Simulation summary

## Mg$_3$Cd$_5$O$_8$ (Pm, No. 6), lattice parameters set to Mg$_3$Zn$_5$O$_8$ values
GGA-PBEsol results
calculated band gap: 0.58 eV

## orthorhombic silver sulfate (Fddd, No. 70)
PBE+D3 results
calculated band gap: 1.18 eV
experiment: optical gap = 3.86 eV (at room temperature, by diffuse reflectance, on a polycrystalline sample)

## InGa3O6 (R-3), R-3 order with 50% unlike pairs
HSE06@PBE results
calculated band gap: 3.69 eV
experiment: (In0.25Ga0.75)2O3 (alloy): band gap = 4.55 eV (film)

## iron selenide (Cmme, No. 67), under biaxial strain of +1.2% in the (001) plane
rev-vdW-DF2 results
calculated band gap: 0.00 eV

## tin carbide (P6$_3$mc, No. 186), -0.8% uniaxial strain parallel to [1$\bar{1}$00]
HSE06@PBE results
calculated band gap: 1.68 eV

## yttrium niobate (P2$_1$/c, No. 14), +2.4% uniaxial strain parallel to [001]
r²SCAN results
calculated band gap: 2.44 eV
experiment: YNbO4 (C2/c): optical gap = 4.4 eV (at an unstated temperature, from Tauc plots of transmittance, on a single crystal)

## MgZnO$_2$ (R$\bar{3}$m, No. 166), +0.5% uniaxial strain parallel to [11$\bar{2}$0]
HSE06+D3(BJ) results
calculated band gap: 4.03 eV
experiment: MgZnO2 (alloy, P63mc): band gap = 4.5 eV (film)

## hexagonal tungsten trioxide (P6/mmm, No. 191)
GW (G0W0 from PBE) results
calculated band gap: 1.15 eV
experiment: WO3 (hexagonal, P6/mmm): band gap = 2.74 eV (nanostructure, UV-vis diffuse reflectance)

## titanium dioxide (P4$_2$/nmc, No. 137), lattice parameters set to ZrO$_2$ values
LDA results
calculated band gap: 1.64 eV
experiment: unstrained TiO2 (anatase, I41/amd): band gap = 3.2 eV (bulk)

## Mg$_2$Hg$_3$SeTe$_4$ (R3m, No. 160)
vdW-DF-cx results
calculated band gap: 0.00 eV

## SiC (Imm2), -3% biaxial strain in the (001) plane
PBE+D3(BJ) results
calculated band gap: 0.00 eV
experiment: unstrained SiC (2H, P63mc): band gap = 3.33 eV (indirect, exciton gap)

## AsTaO$_4$ (Pnna, No. 52)
GGA-PBE results
calculated band gap: 2.78 eV

## SnGeSi$_6$ (P$\bar{4}$2m, No. 111), +1.5% uniaxial strain parallel to [110]
HSE06@PBE results
calculated band gap: 0.66 eV

## Ti$_2$CrN$_3$ (C2/m, No. 12)
GGA-PBEsol results
calculated band gap: 0.00 eV

## Na$_6$SbBi (P$\bar{6}$m2, No. 187), +1% uniaxial strain parallel to [0001]
PBE0 results
calculated band gap: 1.17 eV

## scandium niobate (Pmn2$_1$, No. 31)
r2SCAN0 results
calculated band gap: 5.00 eV
experiment: ScNbO4 (monoclinic wolframite-type, P2/c): band gap = 4.8 eV (powder, UV-vis diffuse reflectance)

## LuNbSe4 (P-6m2), -0.5% biaxial strain in the (0001) plane
PBE+rVV10L results
calculated band gap: 0.00 eV

## Cs2SnBr3I3 (Fmm2), +0.75% biaxial strain in the (001) plane
HSE results
calculated band gap: 1.42 eV
experiment: unstrained Cs2SnBr3I3 (cubic, Fm-3m): band gap = 1.43 eV

## Fe2Co3Ag3 (P4mm), +2.4% uniaxial strain along [100]
GGA-PBE results
calculated band gap: 0.00 eV

## ScBi$_2$FeO$_6$ (R3, No. 146), under biaxial strain of -1.2% in the (0001) plane
GGA-PBEsol results
calculated band gap: 0.77 eV

## Pd (Fm-3m)
revTPSS results
calculated band gap: 0.00 eV
experiment: band gap = 0 eV (a metal, no gap)

## graphite (C) (P63/mmc), -0.5% biaxial strain in the (0001) plane
optB88-vdW results
calculated band gap: 0.00 eV
experiment: unstrained C (graphite, P63/mmc): band gap = 0.0 eV (0 K)

## HfSnO$_4$ (Cmmm, No. 65), +2% uniaxial strain parallel to [010]
rSCAN results
calculated band gap: 2.95 eV

## Ge2TeSe (R3m), -2% biaxial strain in the (0001) plane
PBE0 results
calculated band gap: 0.79 eV

## Mg2Cd4HgSe7 (R3m)
r²SCAN results
calculated band gap: 0.78 eV

## In4Ga4SSe7 (P3m1), at 2 GPa
GLLB-SC results
calculated band gap: 1.06 eV

## ilmenite-type magnesium metagermanate (R$\bar{3}$, No. 148), +1.5% uniaxial strain parallel to [11$\bar{2}$0]
LDA results
calculated band gap: 4.07 eV
experiment: unstrained MgGeO3 (Pbca): optical gap = 5.68 eV (polycrystal, 295 K, diffuse reflectance)

## WMoSi4 (P2), +1.6% biaxial strain in the (010) plane, other dimensions held
LDA results
calculated band gap: 0.00 eV

## Y$_2$InGaO$_6$ (P$\bar{6}$m2, No. 187), under biaxial strain of +2% in the (0001) plane
HSE06@PBE results
calculated band gap: 3.86 eV

## Ta4Co6RhCu (Cm), at 3 GPa
r²SCAN results
calculated band gap: 0.00 eV

## platinum diselenide (Pa$\bar{3}$, No. 205), at a pressure of 3 GPa
GGA-PBE results
calculated band gap: 0.00 eV
experiment: PtSe2 (1T, P-3m1): band gap = 0.62 eV (film, bilayer, scanning tunneling spectroscopy)

## rutile SnO2 (P42/mnm)
HSE results
calculated band gap: 2.35 eV
experiment: band gap = 3.6 eV (rutile, single crystal)